Within GFN1-xTB (tight binding), WSSe in P-3m1 (+1% uniaxial strain along [11-20]) is found to have a calculated energy band gap of 1.5 eV. When WSSe (P3m1) is measured, the optical gap is 1.9 eV (film, 1 layer, 0 K, photoluminescence).
wurtzite CuCl in P63mc (-0.8% uniaxial strain along [1-100]) was studied in r²SCANh, where its calculated energy band gap equals 1.9 eV. When unstrained CuCl (F-43m) is measured, the band gap is 3.39 eV (2 K).
AuI in No. 138 was studied in GW (G₀W₀@PBE), where its calculated energy band gap equals 2.1 eV.
LiBaAs in No. 187 (+1.2% isotropic strain within the (0001) plane) was studied in GW (G₀W₀@PBEsol), where its calculated energy band gap equals 1.0 eV.
Within hybrid DFT (HSE06), CaSc2Si2O8 in No. 165 is found to have a calculated energy band gap of 6.3 eV.
cubic BaTiO3 (-1% isotropic strain within the (111) plane) was studied in GW (G₀W₀@PBEsol), where its calculated energy band gap equals 3.1 eV. Experimentally, unstrained BaTiO3 (Pm-3m) has a band gap of 3.41 eV (thermal gap from high-temperature equilibrium conductivity (above 600 C), conductivity minimum vs PO2).
Within DFT (PBE), GaAl5PAs5 in No. 156 (-2.25% isotropic strain within the (0001) plane) is found to have a calculated energy band gap of 0.0 eV.
cubic SrTiO3 (uniaxial strain ε = -0.8% along [111]) was studied in GW (G₀W₀@PBE), where its calculated energy band gap equals 3.3 eV. In the lab, unstrained SrTiO3 (perovskite, Pm-3m) shows a band gap of 3.25 eV (indirect).
hexagonal ZnS (+0.75% isotropic strain within the (10-10) plane) was studied in PBEsol+D3, where its calculated energy band gap equals 2.2 eV. Experimentally, unstrained ZnS (2H, P63mc) has a band gap of 3.91 eV (2 K, gap at Gamma).
Within DFT (r2SCAN), TiSiN2O in No. 9 is found to have a calculated energy band gap of 2.8 eV.
Cu2NiPbS4 in No. 82 (+1.6% [001] uniaxial strain, lateral dimensions fixed) was studied in DFT (PBEsol), where its calculated energy band gap equals 0.0 eV.
GeSnO4 in No. 186 was studied in HSEsol, where its calculated energy band gap equals 4.0 eV.
Within DFT (PBEsol), HfSiC2 in No. 156 is found to have a calculated energy band gap of 1.0 eV.
Ga4TeSeS2 in P3m1 was studied in PBE+D3, where its calculated energy band gap equals 0.4 eV.
Within hybrid DFT (HSE06), SnPtS2Se2 in No. 6 is found to have a calculated energy band gap of 0.8 eV.
Within revPBE, SnSi3 in No. 156 (remark: doubtful: so small a gap may close between the k-points) is found to have a calculated energy band gap of 0.1 eV.